DFT results

1. hafnium zirconate (Pc, #7): GW (G₀W₀@PBE) calculated E_gap 5.36 eV
2. Cs4Ni2O5 (C2/c, #15): r2SCAN largest atomic spin magnetic moment 1.760 Bohr magnetons
3. ScAlN2 (C2/m, #12), +1.6% (010) biaxial strain: vdW-DF-cx directional harmonic mean hole mass ⟨1/m_h*⟩⁻¹ 0.421 m₀
4. Au3Ag3In2Sn (P3m1, #156): LDA density of states within about 0.2 eV of the Fermi energy 0.359 states/eV per atom
5. In2GaPAs2 (Cm), -0.5% uniaxial strain along [001]: PBEsol V/N 25.3 Å^3/atom
6. MoW2N3 (I4/mmm, #139): r2SCAN calculated E_gap 0.00 eV
7. yttrium oxide chloride (P4/nmm, #129): LDA V/N 15.8 Å^3/atom; vs lab value: volume 16.75 Å³/atom (diffraction)
8. Li3SbTe4 (P-43m, #215): PBE G_Hill 3.37 GPa, aggregate Young's modulus Y (VRH) 8.46 GPa, elastic stiffness coefficient c11 12.59 GPa, elastic stiffness coefficient c12 2.34 GPa, elastic stiffness coefficient c44 2.53 GPa
9. α-cristobalite SiO2 (P41212), -0.5% uniaxial strain along [001]: HSE06@PBE calculated E_gap 7.33 eV; vs lab value: unstrained SiO2 (phase not stated): band gap 9.0 eV (indirect)
10. Eu3CdO4 (Pm-3m, #221): HSE06 calculated E_gap 0.00 eV
11. MnNi (R-3m, #166): MACE-MPA-0 (machine-learned potential) V/N 11.4 Å^3/atom; vs lab value: MnNi (P4/mmm): volume 11.89 Å³/atom (diffraction)
12. molybdenum(IV) telluride, freestanding sheet, +1.5% in-plane biaxial strain: PBE calculated E_gap 0.00 eV